Calculated properties

ReCu3Si8P12 (P1) by HSE06 → theoretical band gap 0.3 eV
Zr3ON(10-14) (#148) by r2SCAN → work function 2.9 eV
Mn5Ge (Cmmm), (131) surface, slab: large by BEEF-vdW, on RPBE's structures (remark: relaxed again to a volume 9% smaller than its try's) → adsorption energy of CH3 by BEEF-vdW 0.21 eV
ZrNbP (#62), He in an interstitial position by r2SCAN → binding energy of one added He atom -3.44 eV, volume that one added He atom takes up 6.3 Å³, change of the cell's net moment with one He atom added 0.00 μB
Mo32Si16S (#121), no spin by r2SCAN → density 8.29 g/cm³, cohesive energy 5.51 eV/atom, states at Fermi level 0.671 per eV per atom
VRu2Be (#225) by r2SCAN → density 8.98 g/cm³, cohesive energy 5.67 eV/atom, states at Fermi level 0.768 per eV per atom
Y6FeSb2 (#189) by r²SCAN+rVV10 → net magnetic moment 0.1 μB per atom
Ti6InBi (#200) by r2SCAN → largest atomic moment 0.81 μB, magnetisation 0.54 T, size of the spin polarisation at Fermi level 6 %, lead of parallel spins over the best other order 15 meV per magnetic atom
CaRh4Ge6 (I-42m), neutral Ge vacancy by r2SCAN → energy of a vacancy of the most electronegative element 1.30 eV, change of the net moment by a vacancy 0.00 μB
PrPt5(20-21) (#191) by r2SCAN → surface energy 1.7 J/m²
BaBe(PO4)F (#9) by HSE06 → theoretical least direct gap 8.46 eV
olivine-type Ca2SiS4 by r²SCAN+rVV10 → formation energy -1.8 eV per atom
Ba2WO5 (P1) by HSE06 → net magnetic moment 0.0 μB per atom
Zn2Sn2Sb3As(100) (#5) by r²SCAN+rVV10 → surface energy 0.7 J/m²
HgCdTeSe (R3m) by HSE06 with spin-orbit coupling → band gap by HSE06 with spin-orbit coupling 0.10 eV, inversion energy by HSE06 (negative if inverted) 0.10 eV
V2Ru3Be(10-10) (#164) by r2SCAN → surface energy 3.2 J/m²
NaPaO3 (#221) by r2SCAN → shear modulus 60 GPa, Young's modulus 158 GPa
V5Te4 (C2/m), no spin by r²SCAN+rVV10 → volume 20 Å³ per atom
SrCa3Pt(110) (#65) by r2SCAN → surface energy 0.5 J/m²
Zn16SnSi16Sb31 (#5) by HSEsol → density 5.21 g/cm³, energy above competing phases 57 meV/atom
Zr6CoGa2 (#189), compare: mixture by RPBE against the same mixture relaxed again → energy in RPBE above the mixture of its competing phases -30 meV per atom
Hf15TcO32(10-1) (#8) by r2SCAN (remark: may be polar) → surface energy 1.4 J/m²
Ba2BiInSe5 (Cmc21), (001) surface by r²SCAN+rVV10 → surface energy 0.7 J/m²
CaTa2O6(100) (#200) by HSE06, as a correction to r²SCAN (remark: the crystal distorts in a learned potential) → electron affinity by HSE06 3.79 eV, ionisation energy by HSE06 at the most stable face 7.78 eV
ThB2C (R-3m) by r2SCAN → bulk modulus 185 GPa
Sr2Pd2In (C2/c) by r²SCAN+rVV10 → volume 25 Å³ per atom [observed: volume = 25.54 Å³/atom (diffraction)]
ZrRu3B (#221) by r2SCAN → shear modulus 152 GPa, Young's modulus 379 GPa
Ca3WO6 (#14) by r2SCAN → formation energy -3.1 eV per atom [observed: formation enthalpy = -2933 kJ/mol, or -3.0399 eV/atom (298 K)]
ordered BeSe0.5S0.5 (#115) by r2SCAN → shear modulus 63 GPa, Young's modulus 153 GPa
Pb15CrS48 (Cm) by r²SCAN+rVV10 → volume 26 Å³ per atom
Gd4N2S3 (#12) by r2SCAN → shear modulus 44 GPa, Young's modulus 112 GPa
Cs3Bi2I6Cl3 (#164) by r²SCAN+rVV10 → density 4.80 g/cm³, energy above competing phases 14 meV/atom, cohesive energy 2.76 eV/atom